Simulation summary

r2SCAN+SOC gives intermetallic Pd3Pt5Ag in Imm2 (remark: doubtful: it includes the strain energy of another functional's geometry) a formation energy referenced to the I4/mmm phases of Pt8Ag and Pd8Ag of -23.54 meV/atom. rev-vdW-DF2 gives RuW2N3 (ruthenium tungsten nitride) in Cm (in the unit cell of TiW2N3) a calculated band gap of 0.00 eV. HSE06 predicts that Ag2AlBSe4 in I-4 (remark: doubtful) has a m_h* (harmonic average over directions) of 0.737 mₑ. r2SCAN+D3(BJ) predicts that gamma-GaSe in R3m (-1% uniaxial strain along [1-100]) has a V/N of 24.4 Å³ per atom. Experimentally, unstrained GaSe (P63/mmc) has a volume of 24.24 Å³/atom (diffraction).